Computed values

NiFe2Cl6 [C2/m]; r2SCAN+U+rVV10; volume: 21.1 Å³/atom
monoclinic copper(II) niobate [P21/c]; r2SCAN meta-GGA; volume: 11.4 Å³/atom; vs measured: volume 11.35 Å³/atom (diffraction)
Sc2ZnAl3 [Fmmm]; r2SCAN meta-GGA; volume: 18.0 Å³/atom
Ba3Ru2P4 [P41212]; r2SCAN meta-GGA; volume: 27.0 Å³/atom